DFT results

| compound | symmetry | functional | incompressibility [GPa] | experiment |
|---|---|---|---|---|
| Ti3NbCN3 | R3m, #160 | PET-OMat-S (machine-learned potential) | 269 | - |
| YScTa2O8 | P2, #3 | SevenNet-0 (machine-learned potential) | 144 | - |
| WRuN | P4/nmm, #129 | PET-OMat-S (machine-learned potential) | 325 | - |
| Ga4Al2AsN3P2 | C2, #5 | PET-OMAD-S (machine-learned potential) | 115 | - |
| Sc2InN3 | I4/mmm, #139 | DFT-PBE | 183 | - |
| LaY2Se3 | Immm, #71 | PET-OMAD-S (machine-learned potential) | 75 | - |
| RbBiO3 | Pm-3m, #221 | MACE-MPA-0 (machine-learned potential) | 71 | - |
| IrNiGeSi | Pmn2_1, #31 | PET-OMat-S (machine-learned potential) | 165 | - |
| FeCoNi | P3m1, #156 | EAM (force field) | 152 | FeCoNi (alloy, Fm-3m): bulk modulus = 177 GPa (from single-crystal sound velocities) |
| HfTa2Ge4Si2 | P2 | PET-OMat-S (machine-learned potential) | 149 | - |
| ordered Hf0.5Zr0.5N | P-6m2, #187 | PET-OMat-S (machine-learned potential) | 237 | - |
| NiClI | R3m, #160 | PBE+D3(BJ) | 27 | - |